Calculations on V17Au3Sn6 in P31m with DFT (PBE) yield a formation energy of 0.1 eV/atom.
With TPSS, we obtain for SrCaNi5Zn5 in Cmm2 (+1.5% uniaxial strain along [100]) a density of states within about 0.4 eV of the Fermi level of 0.544 states/eV per atom, an energy relative to the unstrained cell of 0.028 meV/atom and a uniaxial stress, positive in tension of 1.671 GPa.
With DFT (r2SCAN), we obtain for AlIn3PSb3 in R3m an elastic Debye temperature of 241.6 K.
With PBE0@PBE, we obtain for 3C-SiC in F-43m (-1.5% biaxial strain in the (111) plane) a calculated band gap of 2.8 eV. Experimentally, unstrained SiC (3C, F-43m) has a band gap of 2.23 eV (298 K, indirect).
With PBE+D3(BJ), we obtain for MoTe4W in P2_1/m, no. 11 (+4.5% uniaxial strain along [100], other dimensions held) a density of states within about 0.4 eV of the Fermi level of 0.383 states/eV per atom, an energy relative to the unstrained cell of 22.71 meV/atom and a uniaxial stress, positive in tension of 6.297 GPa.
Calculations on CdCl2-type Cl2Ni (-3% biaxial strain in the (0001) plane) with HSEsol yield a largest spin moment on one atom of 1.600 μB. When unstrained Cl2Ni (CdCl2 type, R-3m) is measured, the ordered moment is 2.11 μB (for Ni).
With PET-MAD-S 1.6 (machine-learned potential), we obtain for In2GaSb3 in P3m1 a formation energy of -0.2 eV/atom.
Calculations on NiTa2O6 in P-1 (+1% biaxial strain in the (001) plane) with DFT (PBEsol) yield a volume of 12 Å³/atom. When unstrained NiTa2O6 (P42/mnm) is measured, the volume is 11.33 Å³/atom (diffraction).
With PET-MAD-S 1.6 (machine-learned potential), we obtain for As2In7Sb5 in R3m, no. 160 a formation energy of -0.3 eV/atom.
Calculations on Ag4CaO4Sr in C2, no. 5 with MACE-MPA-0 (machine-learned potential) yield a formation energy of -1.3 eV/atom.
Calculations on Ga4As3N in P-43m with DFT (PBEsol) yield a density of 5.554 g/cm³, a mean distance to the nearest neighbour of 2.198 Å, a lattice constant a of 5.369 Å and a mean distance from the N site to its 4 nearest neighbours of 2.062 Å.
Calculations on Cu3Au-type Nb3Si with MACE-MPA-0 (machine-learned potential) (remark: doubtful: the cell is unstable against strain in DFT) yield an elastic constant C11 of 193.5 GPa, an elastic constant C12 of 238.3 GPa and an elastic constant C44 of 63.09 GPa.
Calculations on Al5As2P2Sb in Imm2, no. 44 with DFT (PBEsol) yield a shear modulus (Hill average) of 38.70 GPa, a Young's modulus (Hill average) of 98.67 GPa, a Poisson's ratio (Hill average) of 0.275, a Vickers hardness (empirical estimate) of 5.844 GPa and a longitudinal speed of sound in a polycrystal of 6.067 km/s.
Calculations on zincblende SeZn (+3.6% biaxial strain in the (001) plane, other dimensions held) with DFT (r2SCAN) yield a hole mass (harmonic mean over directions) of 0.281 m_e, an energy relative to the unstrained cell of 22.31 meV/atom and a mean in-plane stress, positive in tension of 4.446 GPa. Experiment gives unstrained SeZn (zincblende, F-43m) a hole mass of 0.6 m_e (300 K).
With GW (G₀W₀@PBE), we obtain for C6PbSi5 in P31m, no. 157 a calculated smallest direct gap of 3.183 eV.
Calculations on Ge2HfO8Zr in Cm, no. 8 with DFT (PBE) yield a volume of 13 Å³/atom.